First-principles data

[PET-OMAD-S (machine-learned potential)] Sr₂HfS₄ (Pbam, No. 55), uniaxial [010] strain of -0.5%: mean atomic volume = 24 Å3/atom
[PET-OMAD-S (machine-learned potential)] Cs₂TlCl₅ (I4mm, No. 107): mean atomic volume = 36 Å3/atom [experiment: Cs2TlCl5 (Pnma): volume 32.49 Å³/atom (diffraction)]
[HSE] TiAl2 (Cmmm), -1% biaxial strain in the (100) plane: mean atomic volume = 15 Å3/atom [experiment: unstrained TiAl2 (Cmmm): volume 16.09 Å³/atom (diffraction)]
[HSE12s] YAuCu (I4mm): mean atomic volume = 20 Å3/atom
[BEEF-vdW] ordered AuBr₁.₅Cl₀.₅ (Pm, No. 6) (remark: doubtful: it relaxed to a cell whose proportions differ from the given one's by over 8%): mean atomic volume = 34 Å3/atom
[PET-OMat-S+D3(BJ) (machine-learned potential)] 2H-tungsten diselenide: mean atomic volume = 20 Å3/atom [experiment: volume 20.15 Å³/atom (diffraction)]
[DFT-LDA] Na₂AgAuF₈ (Fmmm, No. 69): mean atomic volume = 12 Å3/atom
[r²SCAN+SOC] Mo₂InC (R3m, No. 160): mean atomic volume = 15 Å3/atom